[DFT-PBEsol] defect chalcopyrite CdIn2Te4 (I-4): mean atomic volume = 34.5 A^3/atom [lab value: volume = 34.10 Å³/atom (diffraction)]
[SevenNet-l3i5 (machine-learned potential)] palladium(II) selenate (C2/c): mean atomic volume = 17.0 A^3/atom
[DFT (LDA)] ZnPbTe₂ (R3̄m), pressure: 3 GPa: mean atomic volume = 26.2 A^3/atom
[PET-OMat-S+D3(BJ) (machine-learned potential)] Sr₃AsBi (Pm3̄m), pressure: 4.5 GPa: mean atomic volume = 34.9 A^3/atom
[rVV10] delta-niobium(III) nitride: mean atomic volume = 11.1 A^3/atom [lab value: volume = 10.57 Å³/atom (diffraction)]
[PET-OMat-S (machine-learned potential)] NiMnNa₂O₄ (I4̄m2), (100) biaxial strain, ε = -1.6%: mean atomic volume = 10.4 A^3/atom
[DFT-PBEsol] PtSr₄O₆ (R3̄c), -2% [11̄00] uniaxial strain: mean atomic volume = 14.5 A^3/atom [lab value: unstrained PtSr4O6 (R-3c): volume = 14.81 Å³/atom (diffraction)]
[DFT-r2SCAN] Ti₆C₅ (C2/m): mean atomic volume = 11.1 A^3/atom
[SevenNet-0 (machine-learned potential)] PtPdSi2 (Pmn21), -1% biaxial strain in the (001) plane: mean atomic volume = 15.1 A^3/atom
[SevenNet-l3i5 (machine-learned potential)] KCo2Se2 (I4/mmm), at 1.5 GPa: mean atomic volume = 19.6 A^3/atom
[DFT (LDA)] CdAgMg₂ (Fm3̄m), -2% [111] uniaxial strain: mean atomic volume = 17.9 A^3/atom
[DFT-PBEsol] InGaO3 (Cm), +1.5% uniaxial strain along [010]: mean atomic volume = 12.1 A^3/atom [lab value: unstrained InGaO3 (P63/mmc): volume = 11.42 Å³/atom (diffraction)]
[optB88-vdW] SnPBr (P3m1): mean atomic volume = 27.3 A^3/atom
[PBE+D3(BJ)] CsCl-type CsBr (Pm-3m): mean atomic volume = 39.8 A^3/atom
[MACE-MPA-0 (machine-learned potential)] ferroelectric lithium metaniobate (R3c): mean atomic volume = 11.2 A^3/atom [lab value: volume = 10.62 Å³/atom (300 K, diffraction)]
[MACE-MPA-0 (machine-learned potential)] KAg2PS4 (I-42m): mean atomic volume = 23.4 A^3/atom [lab value: volume = 22.56 Å³/atom (diffraction)]
[DFT-PBEsol] Cd4S2SeTe (P3m1): mean atomic volume = 27.9 A^3/atom
[DFT-r2SCAN] TlAuTe₂ (I4̄m2), (001) biaxial strain, ε = -1.5%: mean atomic volume = 30.1 A^3/atom
[PET-OMAD-S (machine-learned potential)] silver(I) orthoborate (R3̄c), (0001) biaxial strain, ε = -0.75% (remark: doubtful: it relaxed to a cell whose proportions differ from the given one's by over 8%): mean atomic volume = 13.2 A^3/atom [lab value: unstrained Ag3BO3 (R-3c): volume = 13.59 Å³/atom (diffraction)]
[MACE-MPA-0 (machine-learned potential)] InPd₂Sr₂ (C2/c): mean atomic volume = 26.5 A^3/atom [lab value: volume = 25.54 Å³/atom (diffraction)]
[DFT (LDA)] CdZnSn4O10 (Amm2), +1% biaxial strain in the (010) plane: mean atomic volume = 13.4 A^3/atom
[WC] HgCd₂SeTe₂ (P3m1): mean atomic volume = 32.6 A^3/atom
[DFT-PBEsol] GaInNSb (R3m): mean atomic volume = 21.4 A^3/atom
[DFT-r2SCAN] A15 SnV₃: mean atomic volume = 15.1 A^3/atom [lab value: volume = 15.44 Å³/atom (diffraction)]